ReMoS2Se2 [#156] by PBE+D3(BJ) => ρ_calc 7.717 g cm⁻³, mean nearest-neighbour (NN) spacing 2.450 Å, a 3.177 Å, cell parameter along the c axis 24.82 Å, mean distance d_avg of the 6 nearest atoms from the Re site 2.499 Å
InBSb2 [#115] by DFT-PBEsol (remark: without LO-TO splitting) => highest-frequency Γ mode without LO–TO splitting 487 cm-1
K4NaCl5 [C2/m], +1% biaxial strain in the (001) plane by HSE06@PBE => theoretical band gap 6.22 eV
PtPdNi2 [Cm], spins alternating (100) planes by DFT (LDA) (remark: doubtful: it includes the strain energy of another functional's geometry) => energy with respect to the ferromagnetically initialized state 23.20 meV per Ni atom
Sb5Al3P4As4 [#1] by DFT (r2SCAN) (remark: doubtful: it relaxed to a cell whose proportions differ from the given one's by over 8%) => mean atomic volume 26.4 Å3/atom
Ti2CN [#164], +2.25% axial strain in the [0001] direction by MACE-MPA-0 (machine-learned potential) => mean atomic volume 10.0 Å3/atom
Ag3CuIn8 [#21] by PET-OMat-S (machine-learned potential) (remark: doubtful: it relaxed to a cell whose proportions differ from the given one's by over 8%) => compression modulus 50 GPa
MnB2ZrO6 [#148] by DFT-PBEsol (remark: doubtful) => directionally averaged hole effective mass (harmonic mean) 1.644 m0
Gd2Re3Os [#194] by PBE+U => a 5.331 Å, cell parameter along the c axis 9.184 Å
BaAu2PbO4 [#12] by DFT-PBE => a 12.43 Å, b-axis length 3.806 Å, cell parameter along the c axis 6.951 Å, ρ_calc 8.236 g cm⁻³, mean nearest-neighbour (NN) spacing 2.105 Å, β (conventional cell) 100.2 deg
FeZn13 [#12] by PET-OMAD-S (machine-learned potential) => mean atomic volume 13.7 Å3/atom [observed: volume 14.66 Å³/atom (293 K, diffraction)]
Ta3NiSi4 [#6], (001) in-plane biaxial strain of -4.5% by DFT-PBEsol (remark: doubtful: the average over energy may be far from the value at the Fermi level itself, and can even change the other way) => D(E) averaged from about 0.2 eV below to about 0.2 eV above EF 0.370 states/eV per atom
In8P3As5 [Pm], Pm order with 46% unlike pairs by hybrid DFT (HSE06) => theoretical band gap 0.72 eV
FeCoAl2 [#26] by SevenNet-0 (machine-learned potential) => mean atomic volume 12.1 Å3/atom
Fe4PtNi3 [#12] by DFT-PBEsol => D(E) averaged from about 0.2 eV below to about 0.2 eV above EF 0.641 states/eV per atom, spin polarization near the Fermi level -48.83 %, largest on-site spin moment 2.792 Bohr magnetons
HgZnS2 [#156] by mBJ => directionally averaged hole effective mass (harmonic mean) 0.535 m0